First-principles data

AlGaYZn2 (F222); OFR2; volume 17.6 Å³/atom
Ni2PbSc2 (Immm); DFT (r2SCAN); density of states within about 0.2 eV of the Fermi level 0.545 states/eV per atom
MgO3Zn2 (P-4m2); GW (G0W0 from r2SCAN); calculated smallest direct gap 3.066 eV [experimental value: MgO3Zn2 (alloy, P63mc): band gap 3.99 eV (film, optical transmission)]
Pd2AuIn (P4/mmm); HISS; bulk modulus 149 GPa
ScGaSb2Te6 (R3m); r2SCAN+rVV10 (remark: without LO-TO splitting); highest zone-center phonon 238 cm-1
Au2MnSe4Zr (Fmm2); hybrid DFT (HSE06); formation energy -0.67 eV/atom
NiO (Fm-3m); rVV10 (remark: not the ground state); magnetic moment 0.92 μB/atom
Ag2CaSSe3Si (Cm); DFT (r2SCAN); density 4.506 g/cm³; mean distance to the nearest neighbour 2.361 Å; lattice constant a 8.962 Å; lattice constant b 8.715 Å; lattice constant c 6.832 Å; β of the conventional cell 130.2 °
Mo2S8TaW (P3m1); SCAN+rVV10; density of states within about 0.4 eV of the Fermi level 0.178 states/eV per atom
zinc-blende AlP (F-43m); DFT (PBEsol) (remark: without LO-TO splitting); highest zone-center phonon 434 cm-1 [experimental value: zone-centre TO phonon 13.2 THz]
ordered Hf0.5Zr0.5SnSe2Te2 (C2/m); HSE06+D3(BJ); formation energy -0.73 eV/atom
LaNa2S3ScSe (Pm); DFT (PBEsol); lowest optical phonon at the zone centre (negative if imaginary) 65.77 cm⁻¹; mean electronic relative permittivity 6.062; long-wavelength refractive index (mean over directions) 2.462
Al2InIr3 (P4/mmm); PET-OMat-S (machine-learned potential); volume 14.9 Å³/atom
AlAs2In5Sb4 (P3m1), (0001) biaxial strain, ε = -2%; DFT (PBEsol) (remark: without LO-TO splitting); highest zone-center phonon 336 cm-1
ordered AlP0.75Sb0.25 (R3m), +2.4% strain along [0001], no Poisson relaxation; SOGGA; calculated band gap 0.00 eV
C2SiZr (P3m1); PET-OMat-S+D3(BJ) (machine-learned potential); elastic constant C44 8.24 GPa; Poisson's ratio (Hill average) 0.408; longitudinal speed of sound in a polycrystal 6.480 km/s; transverse speed of sound in a polycrystal 2.549 km/s; elastic Debye temperature 363.4 K